First-principles data

Task: estimate the LDA result for SnCdGe2N4 in Cm, monoclinic.
Answer: formation enthalpy -0.15 eV per atom

Q: What does PBEsol give for GeSi2N4 in P21/m?
A: The electron effective mass m* is 0.42 mₑ.

Task: estimate the PBEsol result for rhombohedral BaTiO3 in R3m (remark: doubtful).
Answer: electron effective mass m* 0.92 mₑ
As measured, BaTiO3 (P4mm) has an electron mass of 6.5 m_e.

Q: What does PBEsol give for kesterite-type CNTSe (ε_biax = +0.5% in the (110) plane)?
A: The lattice parameter along the a axis is 5.536 angstrom, the length of lattice vector c is 11.25 angstrom, the theoretical density is 5.977 g cm⁻³, the average nearest-neighbor distance ⟨dNN⟩ is 2.355 angstrom, the minimum first-shell distance around Sn is 2.614 angstrom and the maximum first-shell Sn–neighbour separation r_max is 2.621 angstrom.
In the lab, unstrained Cu2NiSnSe4 (I-4) shows a = 5.665, c = 11.34 Å (powder X-ray diffraction).

Q: What does GW (G0W0 from PBE) give for hexagonal zinc sulphide (ε_biax = -3.6% in the (11-20) plane)?
A: The calculated minimum direct energy gap is 3.325 eV.
When unstrained ZnS (2H, P63mc) is measured, the band gap is 3.91 eV (2 K, gap at Gamma).

Q: What does PBE give for CSi3 in R3m, rhombohedral (ε_biax = +2.4% in the (0001) plane) (remark: doubtful)?
A: The strain energy per atom is 7.249 meV/atom.

Task: estimate the r²SCAN result for BiPO4 (bismuth(III) phosphate) in I41/amd, tetragonal (remark: without LO-TO splitting).
Answer: highest phonon wavenumber at q = 0 (without LO–TO splitting) 1019 cm⁻¹
Experimentally, BiPO4 (P21/c) has a highest zone-centre phonon of 1076 cm⁻¹ (FTIR of powder).

Q: What does PBE give for Sn2GeSi5 in Cm, monoclinic?
A: The volume is 24.4 Å³/atom.